Simulation summary

According to SevenNet-l3i5 (machine-learned potential), InCuO (space group #67) (under 5 GPa) (remark: doubtful: it relaxed to a cell whose proportions differ from the given one's by over 8%) has a volume per atom of 14.3 Å^3/atom.
At the r²SCAN level, WAg (space group #65) shows a volume per atom of 16.5 Å^3/atom.
At the SevenNet-l3i5 (machine-learned potential) level, ordered Ge0.25Si0.75O2 (space group #65) shows a volume per atom of 8.4 Å^3/atom.
At the PBE level, MnHfF6 (space group Fm-3m) shows a volume per atom of 17.7 Å^3/atom.
At the PET-OMat-S (machine-learned potential) level, InAlO3 (space group P63/mmc) (at 1.5 GPa) shows a volume per atom of 11.2 Å^3/atom.
At the PET-OMat-S (machine-learned potential) level, Sr2NiTeO6 (space group #87) (remark: not the ground state) shows a volume per atom of 12.8 Å^3/atom. When Sr2NiTeO6 (C2/m) is measured, the volume is 12.34 Å³/atom (diffraction).
According to SevenNet-l3i5 (machine-learned potential), Cr3InN4 (space group Pm-3m) (remark: not the ground state) has a volume per atom of 10.2 Å^3/atom.
According to PET-OMat-S (machine-learned potential), LaAgZn (space group #187) has a volume per atom of 23.9 Å^3/atom.
According to PBEsol, β-tin germanium (space group #141) has a volume per atom of 18.4 Å^3/atom. Experiment gives Ge (Fd-3m) a volume of 22.64 Å³/atom (298 K, diffraction).
At the PBEsol level, spinel FeNi2S4 (biaxial ε∥ = -1.5%, (111) plane) shows a volume per atom of 13.9 Å^3/atom. In experiments on unstrained FeNi2S4 (Fd-3m), the volume is 15.14 Å³/atom (diffraction).
At the PBEsol level, GaSbSeTe2 (space group #44) (+0.5% [001] uniaxial strain) shows a volume per atom of 26.6 Å^3/atom.
According to PET-OMat-S (machine-learned potential), ordered Hf0.5Zr0.5S2 (space group #115) has a volume per atom of 20.8 Å^3/atom.
At the PBE level, SrPbSn2O6 (space group #123) shows a volume per atom of 13.9 Å^3/atom.
At the optB88-vdW level, Ge4SSe3 (space group Pmm2) shows a volume per atom of 23.5 Å^3/atom.
According to EAM (force field), Fe3PtPd4 (space group P4/mmm) has a volume per atom of 13.6 Å^3/atom.
At the PET-MAD-S 1.6 (machine-learned potential) level, PdAuAg2 (space group Pmm2) (-2% biaxial strain in the (001) plane) shows a volume per atom of 16.5 Å^3/atom.
At the CHGNet 0.3.0 (machine-learned potential) level, PZT 50/50 (space group #160) (biaxial ε∥ = -0.8%, (0001) plane) shows a volume per atom of 14.0 Å^3/atom.
At the r2SCAN+rVV10 level, SnTiTe4 (space group #164) shows a volume per atom of 30.3 Å^3/atom.
According to rev-vdW-DF2, ZnPbS2 (space group #99) (under 3 GPa) has a volume per atom of 21.3 Å^3/atom.
According to LDA+U, CrNiF4 (space group #65) (remark: not the ground state) has a volume per atom of 11.1 Å^3/atom.
According to PBE, AgIn (space group #187) has a volume per atom of 21.4 Å^3/atom.
According to PBEsol, Os2N3F3 (space group C2) has a volume per atom of 12.2 Å^3/atom.
At the vdW-DF level, cotunnite-type tin(II) chloride (space group #62) (biaxial ε∥ = +3%, (100) plane) shows a volume per atom of 30.1 Å^3/atom. As measured, unstrained SnCl2 (Pnma) has a volume of 26.49 Å³/atom (diffraction).
At the Tersoff (force field) level, ordered Ge0.75Si0.25 (space group #160) (biaxial ε∥ = -1.5%, (0001) plane) shows a volume per atom of 21.4 Å^3/atom.
According to PBE+D3(BJ), ZrSnSe4 (space group #164) (biaxial ε∥ = -2%, (0001) plane) has a volume per atom of 24.2 Å^3/atom.
According to r²SCAN, rocksalt indium(III) nitride (space group #225) has a volume per atom of 12.7 Å^3/atom. In the lab, InN (P63mc) shows a volume of 15.39 Å³/atom (diffraction).
At the rev-vdW-DF2 level, WSTe (space group #160) shows a volume per atom of 21.5 Å^3/atom.
At the PW91 level, ε-zirconium dihydride (space group #139) shows a volume per atom of 9.2 Å^3/atom. In experiments on ZrH2 (I4/mmm), the volume is 9.13 Å³/atom (diffraction).
At the PBEsol+D3(BJ) level, Li5NCl2 (space group #166) shows a volume per atom of 12.5 Å^3/atom.
According to PBE, ZrNbTi2O8 (space group #21) has a volume per atom of 12.9 Å^3/atom.
According to PBEsol, trinickel silicide (space group #221) has a volume per atom of 10.4 Å^3/atom.
According to PBE, Sr2TiNbS6 (space group #123) has a volume per atom of 22.4 Å^3/atom.